[MACE-MPA-0 (machine-learned potential)] BiNa2S4Sc (space group P2/m, No. 10): volume = 22.6 Å³ per atom
[HLE17] CrNaS4Ti (space group Cm, No. 8), at 5 gigapascals: computed band gap = 0.42 eV
[SevenNet-0 (machine-learned potential)] Hf3Mn2Pd (space group P4/mmm): shear modulus (Hill average) = 36.13 GPa, Young's modulus (Hill average) = 100.7 GPa, elastic constant C11 = 221.2 GPa, elastic constant C12 = 147.6 GPa, elastic constant C13 = 120.5 GPa, elastic constant C33 = 210.8 GPa
[HSE06 hybrid DFT] AlIn2Ir3 (space group P4/mmm, No. 123), (001) plane strained biaxially by +1.2%: density of states within about 0.2 eV of the Fermi level = 0.253 states/eV per atom, energy relative to the unstrained cell = 3.859 meV/atom, mean in-plane stress, positive in tension = 3.076 GPa
[r2SCAN meta-GGA] ordered Ga0.75Al0.25As0.25Sb0.75 (space group P3m1, No. 156), -2% [11-20] uniaxial strain: volume = 27.2 Å³ per atom
[PET-OMat-S (machine-learned potential)] Ga2NSb (space group Pmc21, No. 26), +2.4% axial strain along [100] at fixed cross-section (remark: without LO-TO splitting): top optical phonon = 494 cm⁻¹
[PET-OMat-S+D3(BJ) (machine-learned potential)] Cu2SSe3SiZn (space group Cm, No. 8), (001) plane strained biaxially by +0.8% (remark: without LO-TO splitting): top optical phonon = 451 cm⁻¹
[SG4] CsAlTe2 (space group I4/mcm): computed smallest direct gap = 2.127 eV
[r2SCAN meta-GGA] AlLa3Mg2Y3Zn3 (space group Imm2, No. 44): lattice constant a = 5.284 Å, lattice constant b = 15.96 Å, lattice constant c = 7.509 Å, density = 5.009 g/cm³, mean distance to the nearest neighbour = 3.192 Å
[PBEsol+SOC] NbTiVW (space group F-43m, No. 216), +1.5% (001) biaxial strain, out-of-plane dimension fixed: density of states within about 0.2 eV of the Fermi level = 1.748 states/eV per atom, mean Fermi velocity = 3.603 10⁵ m/s
[HSE06 hybrid DFT] ordered CdS0.75Se0.125Te0.125 (space group R3m, No. 160), +2% axial strain along [0001] at fixed cross-section: computed smallest direct gap = 0.453 eV, energy relative to the unstrained cell = 3.027 meV/atom, uniaxial stress, positive in tension = 1.787 GPa
[DD-r2SCANH+SOC] Au3Bi2KRb2 (space group R-3m, No. 166), at 2 gigapascals: computed smallest direct gap = 1.367 eV
[HSE06 hybrid DFT] Ba4O3 (space group P-43m, No. 215): energy of formation = -2.12 eV per atom
[r2SCAN meta-GGA] ordered MnSb0.2As0.8 (space group Immm, No. 71) (remark: without LO-TO splitting): top optical phonon = 254 cm⁻¹
[DFT (PBEsol)] C2MgMnO6 (space group R-3, No. 148), (10-10) plane strained biaxially by -1.5%: net moment = 0.50 μB per atom
[HSE06 hybrid DFT] Ba2Br2MgS2 (space group I4/mmm, No. 139): computed band gap = 3.40 eV
[MACE-MPA-0 (machine-learned potential)] Ge2LuO7Y (space group C2, No. 5) (remark: doubtful: the cells may differ in a second way, such as a distortion that only some of them made, so their differences needn't come from the stated change): highest zone-centre vibration of the computed cell = 851.3 cm⁻¹
[r2SCAN-L] Ga4YZn3 (space group P4/mmm, No. 123): density of states within about 0.2 eV of the Fermi level = 0.181 states/eV per atom
[HSE06 hybrid DFT] Li3BiSe4 (space group Cmmm) (remark: without LO-TO splitting): top optical phonon = 311 cm⁻¹
[SevenNet-0 (machine-learned potential)] C2Ta3Ti (space group P3m1, No. 156) (remark: doubtful: the cell is unstable against strain in DFT): elastic constant C44 = 54.69 GPa, Poisson's ratio (Hill average) = 0.345, longitudinal speed of sound in a polycrystal = 5.053 km/s, transverse speed of sound in a polycrystal = 2.457 km/s, elastic Debye temperature = 342.8 K
[DFT-LDA] Ge4S3Se2Sr (space group Immm, No. 71): computed smallest direct gap = 0.648 eV
[vdW-DF-C09] Cu3Mn (space group R-3m, No. 166) (remark: not the ground state; doubtful: it includes the strain energy of another functional's geometry): energy of formation = 0.22 eV per atom
[SevenNet-0 (machine-learned potential)] Ag2S2Sr (space group P-3m1, No. 164): bulk modulus = 56 GPa
[r2SCAN meta-GGA] ordered IrIn0.5Ga0.5 (space group P4/mmm, No. 123): density = 15.44 g/cm³, mean distance to the nearest neighbour = 2.665 Å, lattice constant a = 2.988 Å, lattice constant c = 6.856 Å, mean distance from the In site to its 8 nearest neighbours = 2.845 Å
[DFT (PBEsol)] Mg2Pd3Si (space group R-3m, No. 166): density of states within about 0.2 eV of the Fermi level = 0.206 states/eV per atom, shear modulus (Hill average) = 61.39 GPa, Young's modulus (Hill average) = 159.8 GPa, elastic constant C11 = 225.6 GPa, elastic constant C12 = 83.54 GPa, elastic constant C13 = 83.73 GPa
[PBEsol+DMFT] Rh2ZnGa (space group P4/mmm): largest lasting moment of a d shell in the paramagnet = 0.030 μB, largest instantaneous moment of a d shell = 1.122 μB, mass enhancement of the quasiparticles = 1.119
[DFT (PBEsol)] ordered PbHg2S0.5Te2.5 (space group P3m1, No. 156): computed band gap = 0.00 eV
[r2SCAN meta-GGA] AlCMo2 MAX phase: lowest optical phonon at the zone centre (negative if imaginary) = 79.61 cm⁻¹
[DFT (PBEsol)] AuNa3O (space group Pm-3m, No. 221) (remark: doubtful): static permittivity = 11.9
[BEEF-vdW] Ru4GeSi3 (space group R3), at 2 GPa: volume = 13.5 Å³ per atom
[DFT (PBEsol)] Cu2MgSc3 (space group P4/mmm, No. 123): resistivity times mean free path, ρλ (in the basal plane) = 12.25 10⁻¹⁶ Ω m², resistivity times mean free path, ρλ (along c) = 18.20 10⁻¹⁶ Ω m², Poisson's ratio (Hill average) = 0.260, longitudinal speed of sound in a polycrystal = 5.447 km/s, transverse speed of sound in a polycrystal = 3.103 km/s, elastic Debye temperature = 386.9 K
[DFT (PBEsol)] wolframite InO4Ta, +1% [010] uniaxial strain: volume = 12.1 Å³ per atom [experiment: unstrained InO4Ta (P2/c): volume = 11.98 Å³/atom (diffraction)]